Calculated properties

At the LDA level, CsCl-type AuEr shows a formation energy from the elements of -0.92 eV per atom.
According to AM05, hexagonal AgGdGe [#189] has an a-axis lattice constant of 7.089 Å and a c lattice constant of 4.212 Å. In experiments on it, a = 7.154, c = 4.237 Å (single crystal, single-crystal X-ray diffraction).
At the optB88-vdW, Reuss's bound, as under hydrostatic pressure level, smithsonite (CO₃Zn) shows a bulk elastic modulus of 120 GPa. Measurements on CO3Zn (R-3c) find a bulk modulus of 124 GPa.
At the PBEsol level, L12 LuPd₃ shows a formation energy from the elements of -0.89 eV per atom.
At the AM05 level, tetragonal CoF₂ [#136] shows a cell volume per atom of 11.4 Å³/atom. In experiments on it, the volume is 11.68 Å³/atom (diffraction).
At the RPBE level, rutile CrO₂ shows an a-axis lattice constant of 4.486 Å and a c lattice constant of 2.943 Å. In the lab, it shows a = 4.419, c = 2.912 Å (quoted from Porta et al.).
At the r²SCAN level, rock-salt LiCl [Fm-3m] shows a bulk elastic modulus of 35 GPa. Experiment gives it a bulk modulus of 31.68 GPa (rock salt, 295 K, adiabatic, ultrasonic pulse).
At the HSE06+D3 level, bcc Na shows a cell volume per atom of 33.3 Å³/atom. Measurements on it find a volume of 39.49 Å³/atom (293 K, diffraction).
At the MS2 level, tetragonal AgHf [#129] shows an a-axis lattice constant of 3.391 Å and a c lattice constant of 6.544 Å.
According to revTPSS, C15 Fe₂Y has a formation energy from the elements of 0.01 eV per atom.
According to PBE+D3, orthorhombic BiEuO₉W₂ [#62] has a cell volume per atom of 14.2 Å³/atom. In experiments on it, the volume is 13.99 Å³/atom (293 K, diffraction).
According to HSE06, tetragonal PtS [#131] (r2SCAN-optimized structure) has a computed energy gap of 1.65 eV. Experimentally, it has a band gap of 0.64 eV (tetragonal, B17, polycrystal, thermal gap, p-type).